First-principles data

HSE06 hybrid DFT run on Na2SnTeO6 (space group R3), under uniaxial strain of +1% in the [0001] direction finished: theoretical band gap = 4.44 eV
HISS+SOC run on HgAs2 (mercury arsenide) (space group P-3m1) finished: theoretical band gap = 0.00 eV
HSE06 hybrid DFT run on Ba-Au-Sn compound BaAuSn (space group P6_3/mmc), biaxial ε_∥ = +1.5%, (11-20) plane finished: theoretical band gap = 0.00 eV
optB88-vdW run on ZnAlSiN3 (space group P2_1) finished: theoretical band gap = 3.55 eV
DFT-LDA run on Zr-Cu-In compound ZrCuIn (space group F-43m) finished: theoretical band gap = 0.00 eV
HSE06 hybrid DFT run on Mg3NBi (space group Pm-3m) finished: theoretical band gap = 1.27 eV
DFT (PBEsol) run on ideal beta-cristobalite GaPO4 finished: theoretical band gap = 4.42 eV; vs expt.: GaPO4 (P3121): band gap 7.1 eV
AM05 run on Ba2ZnO3 (space group Pnma), on the lattice of Sr2ZnO3 finished: theoretical band gap = 2.56 eV
HSE06 hybrid DFT run on Ni2ScGe2 (space group I4/mmm) finished: theoretical band gap = 0.00 eV
HISS run on La2NbAsO8 (space group I-4m2) finished: theoretical band gap = 6.98 eV
HISS run on SrMgPdGe2 (strontium magnesium palladium germanide) (space group F222) finished: theoretical band gap = 0.00 eV
evGW0@PBEsol run on Li2SrTe2 (lithium strontium telluride) (space group P-3m1) finished: theoretical band gap = 3.73 eV
evGW@r2SCAN run on GaBNAs (space group P-6m2), -1% biaxial strain in the (0001) plane finished: theoretical band gap = 0.36 eV
HSE06 hybrid DFT run on CsMgBr3 (cesium magnesium bromide) (space group P6_3/mmc) finished: theoretical band gap = 5.33 eV
HSE06 hybrid DFT run on Ba2IrNiO6 (barium iridium nickel oxide) (space group Fm-3m), biaxial ε_∥ = +1%, (001) plane finished: theoretical band gap = 1.67 eV
r2SCAN+rVV10 run on Ti-Ni-Al compound TiNiAl (space group P6_3/mmc) finished: theoretical band gap = 0.00 eV
v2-sregTM run on VAu (space group P4/nmm), on the lattice of TiAu finished: theoretical band gap = 0.00 eV
HSE06 hybrid DFT run on Ca-Zn-Sn compound CaZnSn (space group P6_3mc), under an applied pressure of 0.5 GPa finished: theoretical band gap = 0.00 eV
LC-ωPBE run on K2HgSnSe4 (space group I-42m), at 4 GPa finished: theoretical band gap = 7.02 eV; vs expt.: K2HgSnSe4 (tetragonal) at ambient pressure: band gap 2.01 eV
HISS run on Mg4Mn4Si3Ge (space group I4mm), +1.5% uniaxial strain along [110], other dimensions held (remark: not the ground state) finished: theoretical band gap = 0.00 eV
HSE06 hybrid DFT run on Y6C3Se2S (space group C2/m) finished: theoretical band gap = 0.40 eV
optB88-vdW run on MgBeZn2Te4 (magnesium beryllium zinc telluride) (space group R3m), -2.4% (10-10) biaxial strain, out-of-plane dimension fixed finished: theoretical band gap = 1.69 eV
HSE06+D3(BJ) run on SnAs (tin arsenide) (space group C2/m) finished: theoretical band gap = 0.52 eV
HSE06 hybrid DFT run on Li2AgBiF6 (space group R3) finished: theoretical band gap = 5.32 eV